crystal & space group & system & measured & method & remark & result \\
\hline
Cd4S3Te & P3m1 & - & - & PBEsol+D3 & - & incompressibility 66 GPa \\
WTiS4 & Imma & - & - & PBEsol & - & N(E) within ~0.4 eV of EF 0.480 states/eV per atom \\
SnReS2Se2 & Cm & - & - & r2SCAN & - & N(E) within ~0.2 eV of EF 0.338 states/eV per atom; spin polarisation in the vicinity of the Fermi level 25.34 %; maximum local spin moment 0.900 μ_B \\
Fe2MnPdNi4 & Pmmm & - & - & PBEsol & not the ground state & N(E) within ~0.2 eV of EF 0.890 states/eV per atom; spin polarisation in the vicinity of the Fermi level -58.70 %; maximum local spin moment 3.204 μ_B \\
ErNi6Ge4 & P-6m2 & - & - & PBE & - & formation energy per atom -0.5 eV per atom \\
trigonal tellurium & P3121 & external pressure of 4 GPa & Te (hexagonal A8, P3121) at ambient pressure: density 6.235 g/cm³ (X-ray); Te (selenium type, hexagonal, P3121) at ambient pressure: a = 4.457, c = 5.929 Å & PBE+D3(BJ) & - & unit-cell parameter a 4.126 angstrom; cell parameter along the c axis 5.970 angstrom; ρ 7.221 g/cm³; mean nearest-neighbour (NN) spacing 2.920 angstrom; minimum first-shell coordination distance d_min of Te 2.920 angstrom; maximum distance from Te to its first-shell neighbors 2.920 angstrom \\
TiMoVN3 & Imm2 & external pressure of 6 GPa & - & PBEsol & - & N(E) within ~0.2 eV of EF 0.620 states/eV per atom \\
Na2HgO2 & I4/mmm & +3.6% shear strain between [100] and [001] & - & LDA & doubtful; without LO-TO splitting & maximum zone-center phonon frequency (no LO-TO splitting) 647 1/cm \\
Ga2SeS & - & sheet & - & RPBE & doubtful & EA 3.9 eV \\
VMoN2 & P4/mmm & - & - & HSE06 & doubtful & computed bandgap 0.0 eV \\
NbMo2WS8 & P-6m2 & - & - & PBE+D3(BJ) & - & mean atomic volume 18 Å^3/atom \\
CaH12O6Br2 & P321 & - & formation enthalpy -599 kcal/mol (298 K) & LDA & doubtful: it includes the strain energy of another functional's geometry & formation energy per atom -1.5 eV per atom \\
Ga3AlAs3Sb & Pmm2 & - & - & rSCAN & - & reciprocal of the direction-averaged inverse hole effective mass 0.133 m_e \\
copper magnesium tin sulfide (Cu2MgSnS4) & P-3m1 & - & - & AM05 & - & N(E) within ~0.2 eV of EF 0.574 states/eV per atom \\
SnSiTe & P4/nmm & - & - & PBE+D3(BJ) & - & mean atomic volume 24 Å^3/atom \\
Mo2SSe3 & P-6m2 & (0001) plane strained biaxially by -1.5%, remaining dimensions unchanged & - & GFN1-xTB (tight binding) & doubtful: it relaxed to a cell whose proportions differ from the given one's by over 8% & average electron effective mass 1.39 m_e \\
InGa2P3 & I-4m2 & -3.6% uniaxial deformation along [100] & - & r2SCAN & - & reciprocal of the direction-averaged inverse hole effective mass 0.227 m_e; E_strained − E_unstrained 11.92 meV atom⁻¹; uniaxial stress (tension positive) -4.905 GPa \\
KTaS3 & R3m & - & - & r2SCAN & - & unit-cell parameter a 6.872 angstrom; cell parameter along the c axis 8.599 angstrom; ρ 4.480 g/cm³; mean nearest-neighbour (NN) spacing 2.503 angstrom; minimum first-shell coordination distance d_min of S 2.277 angstrom; maximum distance from S to its first-shell neighbors 2.669 angstrom \\
TiSSe & R3m & - & - & optB88-vdW & doubtful: it includes the strain energy of another functional's geometry & formation energy per atom -1.2 eV per atom \\
LiBeP & P4/nmm & at the lattice parameters of LiBeAs & - & WC & doubtful & C44 36.08 GPa; Hill-averaged Poisson ratio 0.174; polycrystalline longitudinal elastic wave velocity vl 6.954 km s⁻¹; shear sound speed (polycrystalline) 4.368 km s⁻¹; Debye temperature from elastic constants 590.7 K \\
CuGaI4 & P2/m & external pressure of 6 GPa & CuGaI4 (I-4) at ambient pressure: volume 35.91 Å³/atom (diffraction) & PET-OMat-S+D3(BJ) (machine-learned potential) & - & mean atomic volume 26 Å^3/atom \\
CdMgCl4 & - & sheet & - & HSE06@PBE & - & ionisation energy 8.9 eV \\
HfTi2N2O & I4mm & - & - & PBEsol & - & unit-cell parameter a 3.070 angstrom; cell parameter along the c axis 13.00 angstrom; ρ 8.625 g/cm³; mean nearest-neighbour (NN) spacing 2.092 angstrom \\
GeSi8C & Imm2 & +3.38% shear deformation between [010] and [100] & - & GFN1-xTB (tight binding) & - & E_strained − E_unstrained 2.547 meV atom⁻¹; τ 1.230 GPa \\
LaScB2O6 & R-3 & +0.75% uniaxial deformation along [11-20] & - & PBE0 & - & computed Eg^dir 7.455 eV \\
cinnabar-type mercuric telluride & - & external pressure of 0.5 GPa & HgTe (F-43m) at ambient pressure: band gap 0.0 eV (300 K) & GW (G0W0 from PBE) & - & computed bandgap 1.0 eV \\
Ag2PbZrS4 & C2/m & - & - & PET-OMat-S (machine-learned potential) & without LO-TO splitting & maximum zone-center phonon frequency (no LO-TO splitting) 284 1/cm \\
La2AlNiO6 & P4/mmm & under biaxial strain of -0.5% in the (001) plane & - & PBEsol & - & net spin moment 0.0 μB per atom \\
Hf3Pt & P63/mmc & external pressure of 10 GPa & - & SevenNet-0 (machine-learned potential) & - & mean atomic volume 19 Å^3/atom \\
SnSSe & P-3m1 & (0001) plane strained biaxially by +1.5%, remaining dimensions unchanged & - & PET-MAD-S 1.6+D3(BJ) (machine-learned potential) & - & E_strained − E_unstrained 5.257 meV atom⁻¹; ⟨σ∥⟩ (tension positive) 2.223 GPa \\
ZnSe & P4/nmm & +1.5% biaxial strain in the (001) plane & - & PBE+D3(BJ) & - & E_strained − E_unstrained 2.018 meV atom⁻¹; ⟨σ∥⟩ (tension positive) 1.022 GPa \\
Mg2SnZnO4 & I4mm & external pressure of 2 GPa & - & PBEsol & - & ΔV/V -2.140 % \\